| Compound | Symmetry | System | Functional | Computed band gap [eV] | experiment |
|---|---|---|---|---|---|
| ordered Ga0.4Al0.6As0.8Sb0.2 | No. 160 | - | PBE0 | 1.76 | - |
| NaCsTe | P4/nmm | - | DFT (PBE) | 1.22 | - |
| SrCa2F6 | No. 164 | -3.6% biaxial strain in the (0001) plane | DFT (PBE) | 7.03 | - |
| clinopyroxene CaFeSi2O6 | - | spins alternating (001) planes | DFT (PBE) | 0.47 | - |
| Al2S3 | No. 169 | at 2 GPa | DFT (PBEsol) | 2.81 | Al2S3 (P61) at ambient pressure: band gap 4.1 eV |
| ScCu2 | No. 139 | at 2.5 GPa | DFT (PBE) | 0.00 | - |
| InGaN2 | P63mc | at 2 GPa | HSE06@PBE | 1.33 | In0.5Ga0.5N (alloy, wurtzite, P63mc): band gap 1.75 eV (film, 295 K, optical absorption) |
| rhombohedral BaTiO3 | - | +2% biaxial strain in the (0001) plane | GW (G0W0@PBEsol) | 4.46 | unstrained BaTiO3 (tetragonal, P4mm): band gap 3.26 eV (298 K) |